First-principles data

With DFT-r2SCAN, we obtain for TiRh8Sn2 (Immm) a ρλ figure of merit along the worst transport axis of 25.2 ×10⁻¹⁶ Ω m².
Calculations on Sr(BF4)2 (C2/m) with r2SCAN shifted to the HSE06 gap yield an E_onset (direct absorption, α = 1/μm) of 11.25 eV, a calculated blueshift of the absorption onset from the bandgap of 0.43 eV, an E_onset (direct absorption, α = 10/μm) of 11.70 eV, an α_direct at λ = 589 nm of 0.00 per μm and a theoretical maximum power conversion efficiency of a 0.5 μm thick solar cell from direct absorption of 0.0 %.
Calculations on AcSrLiS3 (P21/m, monoclinic) with r2SCAN+rVV10 shifted to the HSE06 gap yield a long-wavelength refractive index of 2.16, an electronic dielectric constant of 4.66, an index of refraction at 589 nm of 2.25, an optical birefringence (λ → ∞) of 0.053, a birefringence Δn at 589 nm of 0.059 and an Abbe's number of 17.
Measurements on GaLa3Br3 (Pm-3m) find a volume of 32.03 Å³/atom (diffraction). Calculations on GaLa3Br3 (Pm-3m, cubic) with r2SCAN+rVV10 yield an average volume per atom of 32.5 Å3/atom.